Simulation summary

Compound, Symmetry, Case, experiment, Functional, Work function φ [eV]
tetragonal ZrAsSe, P4/nmm, (0 0 1) slab, -, r²SCAN, 4.53
cubic TaO (tantalum monoxide), Pm-3m, (2 2 1) slab, -, r²SCAN, 3.75
tetragonal ThCoBC, P4/nmm, "(1 1 1) slab, spin-paired calculation", -, r²SCAN, 3.35
orthorhombic La6BiS4, Cmcm, (1 3 0) slab, -, r2SCAN+rVV10, 2.66
hexagonal ThAl3, P6_3/mmc, (10-11) slab, -, r²SCAN, 3.98
hexagonal V5Ge3B, P6_3/mcm, (11-22) slab, -, r²SCAN, 4.36
FeCuAl, P4/nmm, (110) surface, -, r²SCAN, 4.78
tetragonal Hf3Zr2Si4, P4_12_12, (2 1 0) slab, -, r²SCAN, 3.81
hcp thallium metal, -, (10-12) slab, Tl (P63/mmc): work function = 3.84 eV (compiled value for the polycrystalline element), r2SCAN+rVV10, 3.67
Ti3Si, P42/n, (310) surface, -, r²SCAN, 3.65
cubic GdCu4In, F-43m, (1 1 0) slab, -, r²SCAN, 4.10
monoclinic Sr2ReN3, C2/c, (1 1 -1) slab, -, r²SCAN, 2.51